At the Stillinger-Weber (force field) level, trigonal ordered Cd0.5Hg0.5Te in P3m1 (under 1 GPa) (remark: without LO-TO splitting) shows a highest Γ-point phonon frequency of 202 cm-1.
At the r2SCAN meta-GGA level, cubic perovskite magnesium metatitanate (under 8 GPa) (remark: without LO-TO splitting) shows a highest Γ-point phonon frequency of 717 cm-1. Measurements on MgTiO3 (R-3) at ambient pressure find a highest zone-centre phonon of 714 cm⁻¹ (powder, 293 K, Raman spectroscopy).
According to DFT (PBEsol), NaCl-type barium selenide (remark: without LO-TO splitting) has a highest Γ-point phonon frequency of 107 cm-1. Experimentally, it has a highest zone-centre phonon of 100 cm⁻¹ (infrared reflection TO mode).
According to PET-OMat-S (machine-learned potential), Au4PbSiP2As2 in Amm2 (remark: without LO-TO splitting) has a highest Γ-point phonon frequency of 384 cm-1.
At the GFN1-xTB (tight binding) level, α-tin (remark: without LO-TO splitting) shows a highest Γ-point phonon frequency of 220 cm-1. Experimentally, Sn (diamond cubic (alpha-Sn), Fd-3m) has a highest zone-centre phonon of 198 cm⁻¹ (film, 300 K, Raman spectroscopy).
According to MACE-MPA-0 (machine-learned potential), BaZrSi2 in Amm2 (remark: without LO-TO splitting) has a highest Γ-point phonon frequency of 322 cm-1.
According to PET-OMat-S (machine-learned potential), hexagonal WSi2 in P6222 (-2.4% biaxial strain in the (0001) plane) (remark: without LO-TO splitting) has a highest Γ-point phonon frequency of 427 cm-1. As measured, WSi2 (I4/mmm) has a highest zone-centre phonon of 450 cm⁻¹ (film, Raman scattering).
According to MACE-MPA-0 (machine-learned potential), BaCaZr2O6 in P4/mmm (remark: without LO-TO splitting) has a highest Γ-point phonon frequency of 784 cm-1.
According to DFT (PBEsol), rhombohedral zinc metasilicate in R32 (remark: without LO-TO splitting) has a highest Γ-point phonon frequency of 795 cm-1.
According to rigid-ion Morse (force field), monoclinic ordered Ba0.5Ca0.5TiO3 in Pm (remark: doubtful; without LO-TO splitting) has a highest Γ-point phonon frequency of 748 cm-1.
At the rigid-ion Morse (force field) level, orthorhombic BaSrTiSnO6 in Pmm2 (remark: doubtful; without LO-TO splitting) shows a highest Γ-point phonon frequency of 751 cm-1.
According to GFN1-xTB (tight binding), zinc-blende AlP in F-43m (-3% uniaxial strain along [110]) (remark: without LO-TO splitting) has a highest Γ-point phonon frequency of 386 cm-1. In the lab, unstrained AlP (zincblende, F-43m) shows a zone-centre TO phonon of 54.5 meV.